Simulation summary

gaseous OsH4, name: osmium tetrahydride by r2SCAN-D4//ωB97X-D3(BJ) (remark: not checked against measurements) => vertical ionisation energy (VIE) 9.11 eV, AIE 8.56 eV, vertical electron affinity EA_v 0.61 eV, EA_ad 1.07 eV, vertical electron detachment energy of the anion 1.62 eV
hydroxylated monoclinic HfO2(-111), with 2.3 terminal OH and 2.3 bridging OH per nm², surface Hf atom (bonded to 6 O, and to N of the adsorbate; 1.5 Å below the adsorbate-free surface's top heavy atom) beside the adsorbed product of the step O-H* + O-Hf(NMe2)3* → (O)2Hf(NMe2)2* + HNMe2 (earlier: Hf(NMe2)4 binds at O-H and loses NMe2 as HNMe2), coverage 0.76 per nm² by r2SCAN ΔSCF on r2SCAN+rVV10 geometries (remark: its lab check passed, but had no case like this; the product may have lower forms; less sure for a transition metal in a compound) => Hf 4f7/2 relative binding energy (substrate line set to zero) -0.07 eV, Hf 4f7/2 BE shift from the substrate line (initial-state part only) -0.06 eV, ΔBE_final(Hf 4f7/2) vs. substrate peak -0.01 eV
Si–O bond cleavage in Si(OH)2F-OSiH3 (a cluster model of SiO2) by H2PO4⁻ in aqueous solution, 3 additional explicit water molecules, 1 M etchant, associative mechanism by ωB97M-V/SMD//B3LYP-D4 (remark: this method missed its lab check) => free energy of the pre-reaction complex with respect to the isolated reactants at 25 °C 3.3 kJ mol⁻¹, Gibbs free energy of the first transition state (Si-O bond formation) relative to the separated reactants at 25 °C 14.6 kJ mol⁻¹, Gibbs energy change from the separated reactants to the first intermediate (adduct) at 25 °C 5.7 kJ mol⁻¹, G(INT2, adduct) − G(separated reactants) at 25 °C 42.6 kJ mol⁻¹, ΔG(separated reactants → Si-O cleavage TS3) at 25 °C 44.4 kJ mol⁻¹, free energy of the product complex with respect to the isolated reactants at 25 °C 14.0 kJ mol⁻¹
2H-tungsten(IV) selenide in #194, interstitial boron by HSE06 (remark: a lower state may be missing; a charge may not be stable; this method missed its lab check) => trap level E_t − E_v (1+/0) 0.54 eV, trap depth E_c − E_t (1+/0) 0.97 eV, trap level E_t − E_v (0/1−) 0.77 eV, trap depth E_c − E_t (0/1−) 0.74 eV
rutile germanium oxide, complex formed by silicon incorporated on the germanium sublattice and a germanium vacancy defect, charge -4, C1 but nearly Cs symmetry, local vibrational mode: the only one, mostly of atoms other than the defect's Si by r2SCAN => fraction of the mode's kinetic energy on one O atom 1.66 Å from the defect Si atom 0.65, kinetic energy fraction of the mode localized on an O atom near the defect 0.14, mode kinetic energy fraction on the defect Si 0.09
gaseous InF2I, name: difluoroiodoindium by PBE0-D3(BJ)//ωB97X-D3(BJ) (remark: not checked against measurements; probably a little low, as the bonds to iodine come out too short) => vertical electron affinity EA_v 1.34 eV, vertical electron detachment energy of the anion 3.32 eV
4H-carborundum, copper incorporated on the carbon sublattice, 4H polytype, C k site, charge state +3, Cu relaxed off-site, free-carrier scattering neglected, defect concentration 1×10²⁰ cm⁻³, directionally averaged by PBEsol (partly with r2SCAN force constants) + T-matrix and Boltzmann transport (remark: the same calculation in r2SCAN missed its lab check on dopants that give free carriers; the defect's scattering is probably a little low; may not be converged in the phonon mesh; from a small supercell, whose images affect the defect strongly) => reduction in lattice thermal conductivity at 300 K 69 %, increase in inverse thermal conductivity at 300 K 5.1 m K/kW
B4 zinc(II) oxide, carbon incorporated on the oxygen sublattice, charge 0, spin 1, about C1 symmetry, nucleus: O with 4 Zn at 1.97 to 2.00 Å, 3.18 Å from the atom with the most spin, mean of 2 alike by HSE06 => ¹⁷O A-tensor eigenvalue of smallest magnitude -6.97 MHz, intermediate-magnitude principal value of the ¹⁷O hyperfine tensor -7.10 MHz, principal component of A(¹⁷O) with the largest absolute value -17.6 MHz, core correction A_1c to the ¹⁷O Fermi-contact hyperfine coupling 2.85 MHz
amorphous In-Ga-O with In:Ga = 1:1, Ga atom (bonded to 4 O at 1.83 to 1.94 Å), non-defective cell, melt-quench realization 1 by r2SCAN with semicore states (remark: such values missed their lab check; a learned potential made the glass) => ⁷¹Ga C_Q 13.6 MHz
Ti5Si3 in P63/mcm by r2SCAN => bulk modulus B 148 GPa [measured: bulk modulus = 140 GPa (single crystal, Hill average of elastic constants measured by resonance)]
reaction Ru(dmbd)(CO)3(g) → Ru(s) + dmbd(g) + 3 CO(g), dmbd: 2,3-dimethylbutadiene by ωB97M-V with measured sublimation enthalpies (remark: this method missed its lab check) => ΔH(298 K) of reaction 1.36 eV
wurtzite GaN carrying Mg on the cation sublattice at 2.08% site occupancy and O on the anion sublattice at 2.08% site occupancy, zero stress, one Ga47MgN47O special quasirandom structure (SQS) by r2SCAN+rVV10 => crystal volume per cation-sublattice site 22.66 Å3, unit-cell c/a ratio 1.628, mean internal coordinate u 0.3771
lead zirconate titanate 50/50 in #160, interstitial sodium by HSE06 (remark: a lower state may be missing; the host's gap is unsure; this method missed its lab check) => trap level E_t − E_v (1+/0) 3.09 eV, trap depth E_c − E_t (1+/0) 0.83 eV
the reaction SiBr2Cl* → SiBrCl* + Br* on Si-terminated NbSi2(10-12) by harmonic transition-state theory on r2SCAN+rVV10//rev-vdW-DF2 (remark: the same calculation in rev-vdW-DF2 missed its lab check on barriers) => log10 of the forward rate coefficient in s⁻¹ at 200 °C 10.9, log10 of the forward rate coefficient in s⁻¹ at 300 °C 11.2, log10 of the forward rate coefficient in s⁻¹ at 400 °C 11.4, log10 of the reverse rate constant in s⁻¹ at 300 °C, per site at unit coverages 6.4
amorphous InGaZnO4 quenched at 270 K/ps, H atom (of a hydroxyl; nearest O at 0.987 and 1.83 Å; its O has Zn at 1.97 Å (which has 4 O), In at 2.29 Å (6 O), In at 2.50 Å (6 O)) at interstitial H (charge -1; as a hydroxyl; nearest metals Zn at 2.2 Å, Zn at 2.3 Å, In at 2.5 Å, In at 2.6 Å and In at 2.7 Å) by r2SCAN (remark: such values missed their lab check, which had only other elements; a learned potential made the glass; metals trap two of the electrons, and in HSE06 such forms are almost never as stable as charge +1; includes a lasting rearrangement of the glass) => C_Q (e²qQ/h) of ²H 0.224 MHz, electric-field-gradient (EFG) asymmetry η 0.04
gaseous AlHMe, name: hydrido(methyl)aluminium by ωB97X-D3(BJ) => Hirshfeld charge on Al 0.35 e, Hirshfeld net atomic charge of the lone H substituent at the central Al -0.17 e, Hirshfeld charge on the CH₃ ligand -0.18 e, Hirshfeld spin density on Al 0.80, Hirshfeld spin population of the monatomic H ligand on the central Al 0.09, Hirshfeld spin population on CH₃ 0.11